Computed values

When unstrained NbCo2 (Fd-3m) is measured, the volume is 12.95 Å³/atom (diffraction). Calculations on NbCo2 (P63/mmc, no. 194) (biaxially strained by +1.6% in the (0001) plane) with PBEsol yield a volume of 13 Å³/atom. Calculations on VCrMnGe (F-43m, no. 216) with r2SCAN-L (remark: doubtful: it includes the strain energy of another functional's geometry) yield a formation energy of -0.2 eV/atom. Calculations on MgZn3SeTe3 (R3m, no. 160) with PBEsol yield a hole mass (harmonic mean over directions) of 0.230 m_e, a shear modulus (Hill average) of 21.00 GPa, a Young's modulus (Hill average) of 55.21 GPa, an elastic constant C11 of 85.28 GPa and an elastic constant C12 of 36.03 GPa. Calculations on InGa5Al2As8 (C2, no. 5) (at 3 gigapascals) with PBEsol yield a mean electron effective mass of 0.07 m_e. Calculations on NiVO4 (P2/c, no. 13) (-0.75% strain applied along the [010] axis) with PBEsol+DMFT yield a calculated band gap of 0.0 eV. Calculations on MoRh (Cmmm, no. 65) with RPA@r2SCAN yield a formation energy of -0.1 eV/atom. With PBEsol, we obtain for BeCuGaSe3 (Cc) a volume of 20 Å³/atom. With MGGAC, we obtain for Cs2MgZnAg2S4 (C222, no. 21) a median energy of the optical transitions of 6.897 eV.